In the lab, unstrained Pd3Ti (Pm-3m) shows a volume of 13.94 Å³/atom (diffraction).
Q: What does SevenNet-l3i5 (machine-learned potential) give for L12 Pd₃Ti (biaxially strained by +1.5% in the (111) plane)?
A: The volume per atom is 15.4 A^3/atom.

Q: What does rVV10 give for GaInSc₂S₆ (#6)?
A: The volume per atom is 24.2 A^3/atom.

Task: estimate the r²SCAN+D3(BJ) result for PtNa₂I₆ (#148) (-3% axial strain in the [112̄0] direction).
Answer: volume per atom 34.5 A^3/atom

Task: estimate the r²SCAN result for SrCaPBr (R3m).
Answer: volume per atom 29.6 A^3/atom

Q: What does PET-MAD-S 1.6 (machine-learned potential) give for Sn₃PdBa (#42)?
A: The volume per atom is 27.3 A^3/atom.

Task: estimate the GGA-PBEsol result for SnCdGe₂P₄ (#82).
Answer: volume per atom 22.5 A^3/atom

Task: estimate the HSEsol result for Ti6Nb3NiPd2 (Cmmm).
Answer: volume per atom 15.6 A^3/atom

Task: estimate the HSE06 result for Zn2CdHgS4 (P-42m).
Answer: volume per atom 22.7 A^3/atom